Simulation summary

PET-OMat-S (machine-learned potential) run on CdHgSTe in No. 156 finished: shear modulus (VRH average) = 8.10 GPa, Hill Young's modulus E_H = 22.73 GPa, single-crystal elastic constant C11 = 52.77 GPa, single-crystal elastic constant C12 = 33.67 GPa, single-crystal elastic constant C13 = 27.39 GPa, single-crystal elastic constant C33 = 71.27 GPa
PET-OMat-S (machine-learned potential) run on Ti2TaCo6Pt3 in Pmm2 finished: shear modulus (VRH average) = 118.2 GPa, Hill Young's modulus E_H = 296.3 GPa, Poisson's ratio (Voigt–Reuss–Hill average) = 0.253, isotropic aggregate V_P = 5.263 km s⁻¹, isotropic aggregate V_S = 3.027 km s⁻¹, Debye temperature derived from elastic moduli = 425.3 K
GFN1-xTB (tight binding) run on diamond cubic Si in Fd-3m finished: shear modulus (VRH average) = 46.79 GPa, Hill Young's modulus E_H = 118.4 GPa, single-crystal elastic constant C11 = 129.1 GPa, single-crystal elastic constant C12 = 61.46 GPa, single-crystal elastic constant C44 = 58.17 GPa, Poisson's ratio (Voigt–Reuss–Hill average) = 0.265; vs measured: shear modulus = 65 GPa, Young's modulus = 160 GPa (roughly), C11 = 166 GPa (diamond, single crystal, pure), C12 = 63.9 GPa (diamond, 300 K), C44 = 79.6 GPa (diamond, single crystal, pure), Poisson's ratio = 0.23 (substrate)
SevenNet-0 (machine-learned potential) run on Cd6S5Se in P3m1 finished: shear modulus (VRH average) = 11.99 GPa, Hill Young's modulus E_H = 33.24 GPa, single-crystal elastic constant C11 = 63.61 GPa, single-crystal elastic constant C12 = 42.81 GPa, single-crystal elastic constant C13 = 36.24 GPa, single-crystal elastic constant C33 = 80.04 GPa
PET-OMat-S (machine-learned potential) run on HfMoN₂ in No. 164, P-3m1 atomic arrangement with 8% mixed pairs finished: shear modulus (VRH average) = 142.3 GPa, Hill Young's modulus E_H = 363.8 GPa, largest normal-mode wavenumber at the simulation cell's Brillouin-zone center = 502.0 1/cm, energy relative to the P3m1 ordering = 1.932 meV/atom, Poisson's ratio (Voigt–Reuss–Hill average) = 0.278, isotropic aggregate V_P = 6.391 km s⁻¹
PBE run on Cu₂Se in No. 224 (remark: doubtful) finished: shear modulus (VRH average) = 1.54 GPa, Hill Young's modulus E_H = 4.58 GPa, single-crystal elastic constant C11 = 52.07 GPa, single-crystal elastic constant C12 = 48.89 GPa, single-crystal elastic constant C44 = 1.51 GPa, Poisson's ratio (Voigt–Reuss–Hill average) = 0.485
MACE-MPA-0 (machine-learned potential) run on PdCo₃Ge₂Si₂ in No. 6 finished: shear modulus (VRH average) = 71.73 GPa, Hill Young's modulus E_H = 187.7 GPa, Poisson's ratio (Voigt–Reuss–Hill average) = 0.308, isotropic aggregate V_P = 5.826 km s⁻¹, isotropic aggregate V_S = 3.066 km s⁻¹, Debye temperature derived from elastic moduli = 432.1 K
SevenNet-l3i5 (machine-learned potential) run on SnSi11 in P3m1 finished: shear modulus (VRH average) = 38.45 GPa, Hill Young's modulus E_H = 99.07 GPa, single-crystal elastic constant C11 = 135.2 GPa, single-crystal elastic constant C12 = 53.58 GPa, single-crystal elastic constant C13 = 44.31 GPa, single-crystal elastic constant C33 = 147.9 GPa